Calculated properties

Formula & Space group & System & Functional & Remark & Result & measured \\
\hline
orthorhombic ordered CdTe0.75Se0.25 & Amm2, No. 38 & - & DFT (PBEsol) & - & calculated smallest direct gap 0.521 eV & - \\
rhombohedral AgRhS2 & R-3m, No. 166 & - & PBEsol+DMFT & - & long-time d-shell moment in the paramagnet (maximum over sites) 0.031 Bohr magnetons; maximum instantaneous local moment of a d shell 1.162 Bohr magnetons & - \\
Cd2Hg3Zn3S8 & P3m1 & - & r2SCAN+rVV10 & - & hole effective mass (harmonic mean over directions) 0.349 m0 & - \\
triclinic LaSeO3F & P-1, No. 2 & uniaxial strain ε = -3% along [001] & GW (G₀W₀@r2SCAN) & - & calculated smallest direct gap 7.517 eV & - \\
TaAl2W3 & P4/mmm & - & PET-OMat-S (machine-learned potential) & - & VRH shear modulus G 72.19 GPa; Young's modulus (Voigt–Reuss–Hill average) 193.6 GPa; elastic stiffness c11 250.8 GPa; elastic stiffness c12 191.8 GPa; elastic stiffness c13 139.7 GPa; elastic stiffness c33 391.3 GPa & - \\
cubic Co2CuAl & Fm-3m, No. 225 & lattice parameters set to Rh2CuAl values & DFT (PBEsol) & - & calculated band-gap energy 0.00 eV & - \\
GeSi3 & P2/m & - & r2SCAN meta-GGA & - & unit-cell parameter a 6.398 angstrom; unit-cell parameter b 3.870 angstrom; length of lattice vector c 6.697 angstrom; density 3.143 g/cm3; mean nearest-neighbour distance 2.361 angstrom; interaxial angle β in the conventional cell 90.01 ° & - \\
TiVGe & Ima2 & - & DFT (PBEsol) & - & calculated band-gap energy 0.00 eV & - \\
tetragonal SnGe2SiTe8 & P-4, No. 81 & - & DFT (PBEsol) & without LO-TO splitting & highest phonon wavenumber at q = 0 (without LO–TO splitting) 358 1/cm & - \\
tetragonal Y2ScRh3 & P4/mmm, No. 123 & - & DFT (PBEsol) & - & in-plane ρλ product 14.51 10⁻¹⁶ Ω m²; ρ0 × λ (∥ c) 13.16 10⁻¹⁶ Ω m²; Poisson's ratio from the Hill-averaged bulk and shear moduli 0.359; longitudinal wave velocity of the polycrystalline aggregate 4.790 km/s; speed of sound (shear waves, polycrystal) 2.245 km/s; ΘD (elastic) 285.7 K & - \\
rhombohedral MgSc2SnO6 & R3, No. 146 & - & r2SCAN meta-GGA & - & calculated band-gap energy 4.55 eV & - \\
post-perovskite MgGeO3 & - & +2% biaxial strain parallel to (010) & DFT (PBEsol) & - & static dielectric constant ε0 29.7 & unstrained MgGeO3 (Pbca): static permittivity 6.8 (polycrystal, microwave dielectric measurement) \\
tetragonal SrMg2H6 & P4/mmm, No. 123 & P = 12 GPa & HSE06 hybrid DFT & without LO-TO splitting & highest phonon wavenumber at q = 0 (without LO–TO splitting) 2247 1/cm & - \\
orthorhombic Li3Ti3Ir3SnSi2 & Imm2, No. 44 & - & r2SCAN+D3(BJ)-ATM & - & formation energy -0.89 eV per atom & - \\
cubic NbTa2Mo & Fm-3m, No. 225 & lattice parameters set to NbW2Mo values & HSE12s+SOC & - & N(E) within ~0.2 eV of EF 0.934 states/eV per atom; Fermi velocity averaged over the Fermi surface 6.620 10⁵ m/s & - \\
orthorhombic ScCoZn & Imma, No. 74 & - & HSE06 hybrid DFT & - & N(E) within ~0.2 eV of EF 0.366 states/eV per atom; VRH shear modulus G 49.32 GPa; Young's modulus (Voigt–Reuss–Hill average) 130.0 GPa; Poisson's ratio from the Hill-averaged bulk and shear moduli 0.318; longitudinal wave velocity of the polycrystalline aggregate 5.402 km/s; speed of sound (shear waves, polycrystal) 2.789 km/s & - \\
Ba3Mg3AsN2H3 & R3 & - & HSE06 hybrid DFT & - & mean atomic volume 18.9 A^3/atom & - \\
ZnV2O6 & Amm2 & - & DFT-LDA & - & calculated band-gap energy 1.39 eV & ZnV2O6 (C2/m): band gap 2.09 eV (powder, diffuse reflectance) \\
rhombohedral ZnRhF6 & R-3, No. 148 & +0.8% biaxial strain parallel to (0001) & r2SCAN meta-GGA & - & largest single-site spin moment (m_max) 0.641 Bohr magnetons; E_strained − E_unstrained 0.201 meV atom⁻¹; avg. in-plane stress (+ = tension) 0.327 GPa & - \\
cubic MgHfRuRh & F-43m, No. 216 & - & HSE06 hybrid DFT & - & N(E) within ~0.2 eV of EF 0.407 states/eV per atom; Fermi velocity averaged over the Fermi surface 7.724 10⁵ m/s; VRH shear modulus G 84.46 GPa; Young's modulus (Voigt–Reuss–Hill average) 217.8 GPa; elastic stiffness c11 297.9 GPa; elastic stiffness c12 109.1 GPa & - \\
rhombohedral ordered Sn0.2Ge0.8 & R3m, No. 160 & P = 6 GPa & r2SCAN meta-GGA & - & lowest zone-centre optic mode frequency (negative when imaginary) 35.35 1/cm & - \\
tetragonal TaRhPtZn & I-4m2, No. 119 & - & DFT (PBEsol) & - & incompressibility 246 GPa & - \\
orthorhombic Sr2PbGeO4 & Pmm2, No. 25 & - & MACE-MPA-0 (machine-learned potential) & doubtful: it relaxed to a cell whose proportions differ from the given one's by over 8% & VRH shear modulus G 11.63 GPa; Young's modulus (Voigt–Reuss–Hill average) 29.54 GPa; frequency of the highest optical mode at Γ in the computed cell 705.9 1/cm; excess enthalpy over a mechanical mixture of Pmmn SrGeO2 and Pmmn SrPbO2 -7.824 meV atom⁻¹; Poisson's ratio from the Hill-averaged bulk and shear moduli 0.270; longitudinal wave velocity of the polycrystalline aggregate 2.754 km/s & - \\
SrMg2PtSn & Fmm2 & - & HSE03 & - & mean atomic volume 25.0 A^3/atom & - \\